DFT results

SnO₂ (stannic oxide) (P3₂21), on the lattice of TiO2 / GGA-PBE (remark: without LO-TO splitting) / maximum zone-center phonon frequency (no LO-TO splitting): 724 1/cm; vs experimental value: unstrained SnO2 (rutile, P42/mnm): highest zone-centre phonon 782 cm⁻¹ (single crystal, B2g)
CaF2-type nickel disilicide / GGA-PBE (remark: without LO-TO splitting) / maximum zone-center phonon frequency (no LO-TO splitting): 314 1/cm
ordered Sn₀.₅Ge₀.₅O₂ (Cmmm) / rev-vdW-DF2 (remark: without LO-TO splitting) / maximum zone-center phonon frequency (no LO-TO splitting): 731 1/cm
GeSi3 (R3m) / PET-OMat-S (machine-learned potential) (remark: without LO-TO splitting) / maximum zone-center phonon frequency (no LO-TO splitting): 485 1/cm; vs experimental value: Si0.75Ge0.25 (diamond-type random alloy, Fd-3m): highest zone-centre phonon 502 cm⁻¹ (film, 300 K, Raman scattering)
Al₂Ni (P-3m1), -1.6% uniaxial strain along [0001] / rev-vdW-DF2 (remark: without LO-TO splitting) / maximum zone-center phonon frequency (no LO-TO splitting): 363 1/cm
ordered Zr₀.₅Hf₀.₅O₂ (P2₁/c), -0.75% uniaxial strain along [001] / GGA-PBEsol (remark: without LO-TO splitting) / maximum zone-center phonon frequency (no LO-TO splitting): 780 1/cm
GaSBr (Pmmn) / revPBE+D3 (remark: without LO-TO splitting) / maximum zone-center phonon frequency (no LO-TO splitting): 334 1/cm
rock-salt CsCl (Fm-3m), +1% uniaxial strain along [111], other dimensions held / GGA-PBEsol (remark: without LO-TO splitting) / maximum zone-center phonon frequency (no LO-TO splitting): 96 1/cm; vs experimental value: CsCl (Pm-3m): highest zone-centre phonon 101 cm⁻¹ (film, far-infrared transmission)
beta-quartz silicon dioxide, -0.5% uniaxial strain along [0001] / GGA-PBE (remark: without LO-TO splitting) / maximum zone-center phonon frequency (no LO-TO splitting): 1164 1/cm; vs experimental value: unstrained SiO2 (P42/mnm): highest zone-centre phonon 966.2 cm⁻¹ (Raman)
Ba2ZnN2 (I4/mmm), -3% biaxial strain in the (100) plane / LDA (remark: without LO-TO splitting) / maximum zone-center phonon frequency (no LO-TO splitting): 689 1/cm
NbW₂C₃ (P-3m1) / SevenNet-0 (machine-learned potential) (remark: doubtful: it relaxed to a cell whose proportions differ from the given one's by over 8%; without LO-TO splitting) / maximum zone-center phonon frequency (no LO-TO splitting): 587 1/cm
ordered W₀.₅Mo₀.₅O₃ (P4mm), +0.8% uniaxial strain along [100] / GGA-PBE (remark: without LO-TO splitting) / maximum zone-center phonon frequency (no LO-TO splitting): 979 1/cm
GeSi₅ (P2/m), at 2 GPa / Tersoff (force field) (remark: without LO-TO splitting) / maximum zone-center phonon frequency (no LO-TO splitting): 545 1/cm
Li₄SrCTe (R3m), at 3 GPa / GGA-PBE (remark: without LO-TO splitting) / maximum zone-center phonon frequency (no LO-TO splitting): 521 1/cm
AlIn₂P₂Sb (I4mm) / PET-OMat-S (machine-learned potential) (remark: without LO-TO splitting) / maximum zone-center phonon frequency (no LO-TO splitting): 297 1/cm
Al₄Ni₂W₃ (C222) / MACE-MPA-0 (machine-learned potential) (remark: without LO-TO splitting) / maximum zone-center phonon frequency (no LO-TO splitting): 362 1/cm
Se (selenium) (P3₁21), +1% biaxial strain in the (0001) plane / PBE+D3(BJ) (remark: without LO-TO splitting) / maximum zone-center phonon frequency (no LO-TO splitting): 205 1/cm; vs experimental value: unstrained Se (P3221): highest zone-centre phonon 237 cm⁻¹ (Raman-active A1 mode)
HfCoO₃ (R-3) / PET-OMat-S (machine-learned potential) (remark: without LO-TO splitting) / maximum zone-center phonon frequency (no LO-TO splitting): 636 1/cm
Hf₂AgScO₆ (I-42m) / PET-OMat-S (machine-learned potential) (remark: without LO-TO splitting) / maximum zone-center phonon frequency (no LO-TO splitting): 804 1/cm
2H-cuprous aluminate (P6₃/mmc), -3% uniaxial strain along [0001] / rigid-ion Morse (force field) (remark: without LO-TO splitting) / maximum zone-center phonon frequency (no LO-TO splitting): 1108 1/cm; vs experimental value: unstrained CuAlO2 (delafossite, R-3m): highest zone-centre phonon 767 cm⁻¹ (powder, Raman spectroscopy)
Li3Pb (Fm-3m), on the lattice of Li3Ge / MACE-MPA-0 (machine-learned potential) (remark: without LO-TO splitting) / maximum zone-center phonon frequency (no LO-TO splitting): 423 1/cm
BiP (bismuth phosphide) (R3m) / r²SCAN (remark: without LO-TO splitting) / maximum zone-center phonon frequency (no LO-TO splitting): 235 1/cm
NbSe2, sheet / GGA-PBEsol (remark: without LO-TO splitting) / maximum zone-center phonon frequency (no LO-TO splitting): 295 1/cm
NaCa2Nb3O10 (P4/mmm) / MACE-MPA-0 (machine-learned potential) (remark: without LO-TO splitting) / maximum zone-center phonon frequency (no LO-TO splitting): 918 1/cm